Computed values

TM gives Mg5Cu3 (#65) a density of states N(E) averaged over approximately E_F ± 0.2 eV of 0.297 states/eV per atom.

r2SCAN meta-GGA predicts that CoPtSi (#216) (constrained to the IrPtSi lattice) has a density of states N(E) averaged over approximately E_F ± 0.2 eV of 0.486 states/eV per atom, an average Fermi velocity of 5.767 10⁵ m/s, a spin polarisation of the electronic states near the Fermi level of -51.05 % and a largest atomic spin magnetic moment of 0.580 μ_B.

HSE06 hybrid DFT predicts that TiGe (#123) has a density of states N(E) averaged over approximately E_F ± 0.2 eV of 0.398 states/eV per atom.

DFT (PBEsol) gives BaCaPt2N2 (P-4m2) a density of states N(E) averaged over approximately E_F ± 0.2 eV of 0.287 states/eV per atom, a polycrystalline shear modulus in the Voigt-Reuss-Hill approximation of 49.90 GPa, an E_Hill of 130.3 GPa, an elastic stiffness coefficient c11 of 317.4 GPa, an elastic stiffness coefficient c12 of 69.75 GPa and an elastic stiffness coefficient c13 of 52.83 GPa.

DFT (PBEsol) predicts that MnCo2Ge (#225) (at a pressure of 7.5 GPa) has a density of states N(E) averaged over approximately E_F ± 0.2 eV of 0.306 states/eV per atom, an average Fermi velocity of 5.216 10⁵ m/s, a spin polarisation of the electronic states near the Fermi level of 97.09 % and a largest atomic spin magnetic moment of 2.948 μ_B. In experiments on MnCo2Ge (Fm-3m) at ambient pressure, the ordered moment is 3.61 μB (for Mn, spin moment, neutron scattering).

LDA (VWN) predicts that PtTe (#166) (uniaxial [1-100] strain of +2.4%, laterally clamped) has a density of states N(E) averaged over approximately E_F ± 0.2 eV of 0.474 states/eV per atom and an average Fermi velocity of 7.734 10⁵ m/s.

DFT (PBEsol) predicts that Mn5Fe (#65) (remark: doubtful) has a density of states N(E) averaged over approximately E_F ± 0.2 eV of 1.167 states/eV per atom, a spin polarisation of the electronic states near the Fermi level of -5.65 % and a largest atomic spin magnetic moment of 1.513 μ_B.

WC predicts that YHfZn4 (P4/mmm) (on the lattice of YHfCu4) has a density of states N(E) averaged over approximately E_F ± 0.2 eV of 0.761 states/eV per atom.

r2SCAN-L predicts that NbTa2Mo (#225) (constrained to the NbW2Mo lattice) has a density of states N(E) averaged over approximately E_F ± 0.2 eV of 1.053 states/eV per atom and an average Fermi velocity of 6.074 10⁵ m/s.

HISS gives Sc2IrAg (#225) a density of states N(E) averaged over approximately E_F ± 0.2 eV of 0.396 states/eV per atom and an average Fermi velocity of 6.354 10⁵ m/s.

r2SCAN meta-GGA predicts that dicalcium cuprate (#71) has a density of states N(E) averaged over approximately E_F ± 0.2 eV of 0.115 states/eV per atom, a polycrystalline shear modulus in the Voigt-Reuss-Hill approximation of 71.26 GPa, an E_Hill of 179.7 GPa, an isotropic Poisson ratio (VRH) of 0.261, a longitudinal wave velocity of the polycrystalline aggregate of 7.199 km/s and a polycrystalline shear wave velocity of 4.096 km/s.

LAK predicts that BaPt3Si2 (P6/mmm) (on the lattice of BaPt3Ge2) (remark: doubtful) has a density of states N(E) averaged over approximately E_F ± 0.2 eV of 0.549 states/eV per atom.

optB86b-vdW predicts that SiSTe (#166) (+1.5% biaxial strain parallel to (0001), zero out-of-plane strain) has a density of states N(E) averaged over approximately E_F ± 0.2 eV of 0.375 states/eV per atom, a strain energy per atom of 5.369 meV/atom and an average of the two in-plane principal stresses (tension taken as positive) of 2.420 GPa.

PBEsol+D3(BJ) predicts that La3P2S (P-3m1) has a density of states N(E) averaged over approximately E_F ± 0.2 eV of 0.293 states/eV per atom.

optPBE-vdW predicts that Hf5Pt3 (P-4m2) (+3% uniaxial strain along [001], other dimensions held) has a density of states N(E) averaged over approximately E_F ± 0.2 eV of 0.766 states/eV per atom, a strain energy per atom of 15.68 meV/atom and a uniaxial normal stress (compression negative) of 8.321 GPa.

PBEsol+D3(BJ) gives SnGe4Pb (#44) (at a pressure of 3 GPa) a density of states N(E) averaged over approximately E_F ± 0.2 eV of 0.146 states/eV per atom.

r2SCAN+SOC predicts that Nb4CN (#164) has a density of states N(E) averaged over approximately E_F ± 0.2 eV of 0.401 states/eV per atom.

r2SCAN meta-GGA gives InYScAl (#216) a density of states N(E) averaged over approximately E_F ± 0.2 eV of 0.452 states/eV per atom, an average Fermi velocity of 3.552 10⁵ m/s, an intraband plasma frequency ω_p (isotropic average) of 3.443 eV and a direction-averaged resistivity scaling figure of merit (ρ_0λ) of 22.42 10⁻¹⁶ Ω m².

DFT (PBEsol) gives MgLu2Ag (#225) a density of states N(E) averaged over approximately E_F ± 0.2 eV of 0.827 states/eV per atom, an average Fermi velocity of 3.808 10⁵ m/s, a polycrystalline shear modulus in the Voigt-Reuss-Hill approximation of 25.51 GPa, an E_Hill of 67.37 GPa, an elastic stiffness coefficient c11 of 80.30 GPa and an elastic stiffness coefficient c12 of 53.65 GPa.

EV93 predicts that VRuCuZn (#216) has a density of states N(E) averaged over approximately E_F ± 0.2 eV of 0.922 states/eV per atom, an average Fermi velocity of 2.940 10⁵ m/s, a spin polarisation of the electronic states near the Fermi level of 19.06 % and a largest atomic spin magnetic moment of 0.836 μ_B.

GW (G0W0@PBEsol) predicts that CuLi (Pm-3m) (on the lattice of PdLi) has a density of states N(E) averaged over approximately E_F ± 0.2 eV of 0.312 states/eV per atom and an average Fermi velocity of 9.103 10⁵ m/s.

r2SCAN+SOC gives LuAl (#221) (+0.8% [001] uniaxial strain) a density of states N(E) averaged over approximately E_F ± 0.2 eV of 0.368 states/eV per atom, an average Fermi velocity of 6.863 10⁵ m/s, a strain energy per atom of 0.139 meV/atom and a uniaxial normal stress (compression negative) of 0.246 GPa.

r2SCAN meta-GGA predicts that MgPtAgIn (#216) has a density of states N(E) averaged over approximately E_F ± 0.2 eV of 0.278 states/eV per atom, an average Fermi velocity of 12.24 10⁵ m/s, an intraband plasma frequency ω_p (isotropic average) of 7.894 eV and a direction-averaged resistivity scaling figure of merit (ρ_0λ) of 9.712 10⁻¹⁶ Ω m².

PBEsol+SOC predicts that PrMnSi (#129) (remark: doubtful) has a density of states N(E) averaged over approximately E_F ± 0.2 eV of 2.737 states/eV per atom, a largest atomic spin magnetic moment of 1.890 μ_B and a maximum on-site orbital magnetic moment (absolute value) of 1.342 μ_B. When PrMnSi (Pmmn) is measured, the ordered moment is 2.86 μB (for Mn, 2 K, neutron powder diffraction).